Calculated properties

## InGaAl2O6 (space group Cm)
MACE-MPA-0 (machine-learned potential) results
frequency of the lowest Γ-point optical mode (negative values denote imaginary frequencies): 82.63 cm⁻¹

## CrMnP₂S₆ (space group C2, No. 5), biaxially strained by +1.5% in the (001) plane
rev-vdW-DF2 results
remark: doubtful: the average over energy may be far from the value at the Fermi level itself, and can even change the other way
DOS within ~0.2 eV of EF: 0.233 states/eV per atom
degree of spin polarisation around EF: -76.72 %

## CdPbO2, sheet, -1% biaxial strain in its plane
rev-vdW-DF2 results
hole conductivity effective mass (directional harmonic mean): 0.646 m_e
E(ε) − E(0): 2.078 meV per atom
mean in-plane stress (σxx + σyy)/2 (negative in compression): -0.591 N/m

## Cu₄MgGa (space group P6̄m2, No. 187), under 10 GPa pressure
MACE-MPA-0 (machine-learned potential) results
cell volume per atom: 12.5 A^3/atom

## KV₃Ge₂O₉ (space group P6₃/mmc, No. 194)
DFT-r2SCAN results
highest spin moment of any atom: 1.850 μB

## In₅PSb₄ (space group R3m, No. 160)
PBE+D3(BJ) results
remark: doubtful: it includes the strain energy of another functional's geometry
formation enthalpy: -0.03 eV/atom

## Mo6CoCu (space group Pm-3)
MS2 results
cell volume per atom: 14.3 A^3/atom

## rock-salt ZrN (space group Fm-3m)
LAK results
cell volume per atom: 12.4 A^3/atom
experiment: volume = 11.99 Å³/atom (diffraction)